First-principles data

CdBiS2Cl (space group C2/m)
functional: r²SCAN+D3(BJ)
volume: 23.7 Å^3/atom
measured: CdBiS2Cl (Pnma): volume = 23.76 Å³/atom (293 K, diffraction)

ordered Ta0.2Nb0.8Mo (space group P4/mmm)
functional: SevenNet-l3i5 (machine-learned potential)
volume: 17.0 Å^3/atom

CaIn2Te2S2 (space group C2)
functional: PBEsol
volume: 28.6 Å^3/atom

BaSrNi2Zn2Ge4 (space group C222)
functional: SevenNet-0 (machine-learned potential)
volume: 19.9 Å^3/atom

CdPtSi (space group Pnma)
functional: r2SCAN
volume: 16.9 Å^3/atom

TaTi3V6Cu2 (space group R3m)
functional: PET-OMAD-S (machine-learned potential)
volume: 14.0 Å^3/atom

Hf5ZrO6 (space group P-6)
functional: MACE-MPA-0 (machine-learned potential)
volume: 12.8 Å^3/atom

CdIn4Sb4S (space group R3m)
functional: SevenNet-0 (machine-learned potential)
volume: 34.6 Å^3/atom

ZrMoTe4 (space group Cm)
functional: rVV10
volume: 28.6 Å^3/atom

TiPd2 (space group I4/mmm)
functional: EAM (force field)
remark: doubtful: it relaxed to a cell whose proportions differ from the given one's by over 8%
volume: 16.3 Å^3/atom

La6As2SbP3 (space group C2/m)
functional: MACE-MPA-0 (machine-learned potential)
volume: 29.5 Å^3/atom

Ta2NbVO10 (space group P-4m2)
functional: r2SCAN
volume: 13.7 Å^3/atom

ordered PbS0.2Te0.8 (space group Immm)
functional: r2SCAN
volume: 33.2 Å^3/atom

CsKMg2As2 (space group P4mm)
functional: HSE06
volume: 29.8 Å^3/atom

Mo2Sn3Te10 (space group C2/m)
functional: MACE-MPA-0 (machine-learned potential)
remark: doubtful: it relaxed to a cell whose proportions differ from the given one's by over 8%
volume: 30.3 Å^3/atom

CsK2Li3Se3O12 (space group Imm2)
functional: HSE06
volume: 18.8 Å^3/atom

Sc4CBiPb (space group Cmcm)
functional: PET-OMat-S (machine-learned potential)
volume: 22.1 Å^3/atom

ZrCr6Ge6 (space group P6/mmm)
functional: r2SCAN
volume: 13.8 Å^3/atom

MgCd3Cu6Ga2 (space group P3m1)
functional: PBEsol
volume: 14.5 Å^3/atom

V5Cr (space group P63/mmc)
functional: r2SCAN
volume: 13.3 Å^3/atom

Mg2LaSnGe (space group I4mm)
functional: PET-MAD-S 1.6 (machine-learned potential)
volume: 24.4 Å^3/atom

LaCoB2 (space group Cc)
functional: r2SCAN
volume: 15.1 Å^3/atom

CsBeBr3 (space group Cmc21)
functional: MACE-MPA-0 (machine-learned potential)
volume: 37.8 Å^3/atom

Ge5Te6 (space group C2/m)
functional: r2SCAN
volume: 27.6 Å^3/atom